In experiments on CsHoZnTe3 (Cmcm), the volume is 35.31 Å³/atom (153 K, diffraction).
Q: What does AM05 give for CsHoZnTe₃ in Cmcm?
A: The volume is 35.9 Å³/atom.

Experiment gives Sb2O5 (C2/c) a volume of 11.37 Å³/atom (diffraction).
Task: estimate the r2SCAN result for Sb₂O₅ in C2/c.
Answer: volume 11.5 Å³/atom

As measured, FeBr2 (P-3m1) has a volume of 25.63 Å³/atom (293 K, diffraction).
Q: What does PBEsol give for FeBr₂ in P3̄m1?
A: The volume is 24.2 Å³/atom.

As measured, PdS (P42/m) has a volume of 17.08 Å³/atom (diffraction).
Task: estimate the r2SCAN+rVV10 result for vysotskite (PdS).
Answer: volume 17.2 Å³/atom

Experimentally, YCd4O(BO3)3 (Cm) has a volume of 11.94 Å³/atom (293 K, diffraction).
Q: What does r2SCANh give for YCd₄O(BO₃)₃ in Cm?
A: The volume is 11.8 Å³/atom.

Measurements on K2Si2O5 (Cc) find a volume of 15.15 Å³/atom (150 K, diffraction).
Task: estimate the revPBE+D3 result for K2Si2O5 in Cc.
Answer: volume 15.3 Å³/atom

Task: estimate the LDA result for ErSi2 in P6/mmm.
Answer: volume 17.6 Å³/atom

In the lab, Bi2O3 (P21/c) shows a volume of 16.51 Å³/atom (diffraction).
Task: estimate the revPBE+D3 result for alpha-Bi₂O₃ in P2₁/c.
Answer: volume 16.4 Å³/atom

When Rh2MnSn (Fm-3m) is measured, the volume is 15.20 Å³/atom (diffraction).
Task: estimate the B3LYP result for Heusler Rh₂MnSn in Fm3̄m.
Answer: volume 16.0 Å³/atom

Experimentally, PrPt2 (Fd-3m) has a volume of 19.09 Å³/atom (diffraction).
Task: estimate the vdW-DF-cx result for C15 PrPt₂.
Answer: volume 19.3 Å³/atom

Experiment gives TaAl3 (I4/mmm) a volume of 15.75 Å³/atom (293 K, diffraction).
Task: estimate the revPBE result for D022 TaAl3 in I4/mmm.
Answer: volume 16.2 Å³/atom

Experiment gives AgPd(IO3)3 (P-1) a volume of 15.61 Å³/atom (173 K, diffraction).
Task: estimate the HSE06+D3 result for AgPd(IO₃)₃ in P1̄.
Answer: volume 15.1 Å³/atom

As measured, LaNbO4 (C2/c) has a volume of 13.85 Å³/atom (diffraction).
Q: What does r2SCAN give for monoclinic LaNbO₄?
A: The volume is 14.0 Å³/atom.

As measured, La2MgTiO6 (P21/c) has a volume of 12.10 Å³/atom (diffraction).
Q: What does LAK give for double perovskite La₂MgTiO₆?
A: The volume is 12.5 Å³/atom.

Task: estimate the RPBE result for YFe₃ in R3̄m.
Answer: volume 15.9 Å³/atom

In experiments on Fe4O5 (Cmcm), the volume is 9.94 Å³/atom (diffraction).
Q: What does r2SCAN give for Fe4O5 in Cmcm?
A: The volume is 9.8 Å³/atom.

Measurements on Mg2Cu (Fddd) find a volume of 18.22 Å³/atom (diffraction).
Task: estimate the PBE0 result for Mg₂Cu in Fddd.
Answer: volume 18.2 Å³/atom

As measured, YF3 (Pnma) has a volume of 11.96 Å³/atom (diffraction).
Task: estimate the revPBE+D3 result for beta-YF₃.
Answer: volume 12.8 Å³/atom

As measured, BaTiSi3O9 (P-6c2) has a volume of 13.31 Å³/atom (diffraction).
Q: What does HSE06+D3 give for BaTiSi3O9 in P-6c2?
A: The volume is 13.1 Å³/atom.

In experiments on Ru3Sn7 (Im-3m), the volume is 20.46 Å³/atom (293 K, diffraction).
Q: What does HSE06 give for Ru₃Sn₇ in Im3̄m?
A: The volume is 20.4 Å³/atom.

Experiment gives BaCuB2O5 (C2) a volume of 13.04 Å³/atom (diffraction).
Q: What does r2SCAN+D3 give for BaCuB₂O₅ in C2?
A: The volume is 12.9 Å³/atom.

Task: estimate the r2SCAN0 result for BaCuSF in P4/nmm.
Answer: volume 19.0 Å³/atom

As measured, FeSiO3 (Pbca) has a volume of 10.94 Å³/atom (diffraction).
Task: estimate the r2SCAN result for orthoferrosilite (FeSiO₃).
Answer: volume 10.9 Å³/atom

In experiments on CuHg(SeO3)2 (P21/c), the volume is 14.51 Å³/atom (293 K, diffraction).
Task: estimate the optB88-vdW result for CuHg(SeO₃)₂ in P2₁/c.
Answer: volume 14.9 Å³/atom

Experimentally, Gd(NO3)(OH)2 (P21) has a volume of 10.11 Å³/atom (296 K, diffraction).
Task: estimate the r2SCANh result for Gd(NO₃)(OH)₂ in P2₁.
Answer: volume 10.0 Å³/atom

When Ni2Si (Pnma) is measured, the volume is 10.92 Å³/atom (diffraction).
Q: What does PET-OMat (a learned potential that was trained on PBE), at its own relaxed structure and not DFT's give for δ-Ni₂Si?
A: The volume is 10.9 Å³/atom.

Experiment gives KBaB5O9 (P21/c) a volume of 12.29 Å³/atom (296 K, diffraction).
Task: estimate the BLYP result for KBaB₅O₉ in P2₁/c.
Answer: volume 13.4 Å³/atom

Measurements on Pb5(PO4)3Cl (P63/m) find a volume of 15.09 Å³/atom (diffraction).
Q: What does B3LYP give for Pb₅(PO₄)₃Cl in P6₃/m?
A: The volume is 16.1 Å³/atom.

Q: What does PBE+D3 give for olivine-type Mg₂GeSe₄?
A: The volume is 23.4 Å³/atom.

Experimentally, Si3N4 (P63/m) has a volume of 10.39 Å³/atom (200 K, diffraction).
Task: estimate the vdW-DF3-opt2 result for spinel Si₃N₄.
Answer: volume 8.4 Å³/atom

When Ba3Gd2P4S16 (Pbcn) is measured, the volume is 24.87 Å³/atom (293 K, diffraction).
Q: What does revPBE+D3 give for Ba₃Gd₂P₄S₁₆ in Pbcn?
A: The volume is 23.9 Å³/atom.

Measurements on SbO2 (Pna21) find a volume of 12.90 Å³/atom (diffraction).
Task: estimate the r2SCANh result for α-SbO₂.
Answer: volume 12.9 Å³/atom